First-principles data

RuNi3Ge3Si (space group Pm), +1.2% biaxial strain in the (001) plane / GGA-PBE / volume 13.9 Å^3/atom
trigonal Ta2Nb2CN3 (space group P3m1), +0.5% (0001) biaxial strain / PET-OMat-S (machine-learned potential) / elastic strain energy 1.022 meV per atom / average in-plane normal stress (+ tensile, − compressive) 3.039 GPa
Mn2HgSi (space group Pmmm), on the lattice of Mn2HgGe / GGA-PBE / mean density of states in a window of roughly ±0.2 eV centred on E_F 0.813 states/eV per atom / average v_F 2.774 10⁵ m/s / electron spin polarization in an energy window around E_F -19.69 % / largest on-site spin moment 2.770 Bohr magnetons
KO3Br (space group R3m) / PET-MAD-S 1.6 (machine-learned potential) / volume 17.1 Å^3/atom; vs observed: volume 16.95 Å³/atom (diffraction)
rhombohedral RhCo3 (space group R-3m) / GGA-PBE / formation enthalpy 0.07 eV per atom
trigonal ordered Mg0.5Cd0.5Se (space group P3m1), using the MgZnSe2 cell parameters / HSE06@PBE / computed minimum direct energy gap 2.670 eV
orthorhombic HfSnO4 (space group Cmmm), under uniaxial strain of +3% in the [100] direction / GGA-PBE / lattice parameter a 7.052 Å / cell length b 6.913 Å / unit cell dimension c 3.191 Å / density 7.711 g/cc / average nearest-neighbor distance 2.092 Å / shortest Sn–X distance (X in the first shell) 2.088 Å
trigonal ordered Mg0.125Zn0.875O (space group P3m1) / r²SCAN / formation enthalpy -1.79 eV per atom
monoclinic Cu2ScAlO4 (space group P2/m) / mBJ (remark: doubtful) / average electron effective mass 0.77 mₑ
WCoCuAl (space group P4mm), -1% uniaxial strain along [100] / GGA-PBEsol / mean density of states in a window of roughly ±0.2 eV centred on E_F 0.581 states/eV per atom / average v_F 3.545 10⁵ m/s / elastic strain energy 0.816 meV per atom / uniaxial stress (tension positive) -1.875 GPa
tetragonal ordered BaZr0.5Ti0.5O3 (space group P4/mmm), under uniaxial strain of -1.2% in the [110] direction / GGA-PBE (remark: doubtful) / directionally averaged hole effective mass (harmonic mean) 1.262 mₑ
trigonal InBN2 (space group P3m1) / HSE06@PBE / computed minimum direct energy gap 1.908 eV
orthorhombic CdZnSnO4 (space group Imma) / PBE+D3(BJ) (remark: doubtful) / directionally averaged hole effective mass (harmonic mean) 2.004 mₑ
monoclinic Rh2NiCu (space group Cm), under uniaxial strain of -1.5% in the [100] direction / LDA / volume 12.0 Å^3/atom
MoSTe, nanosheet / HSE06 (remark: doubtful) / electron affinity (EA) 3.25 eV
rhombohedral copper indium diselenide (space group R3m) / PET-OMat-S (machine-learned potential) (remark: without LO-TO splitting) / highest-frequency Γ mode without LO–TO splitting 218 cm^-1; vs observed: CuInSe2 (I-42d): highest zone-centre phonon 212 cm⁻¹ (unpolarised far-infrared reflectivity)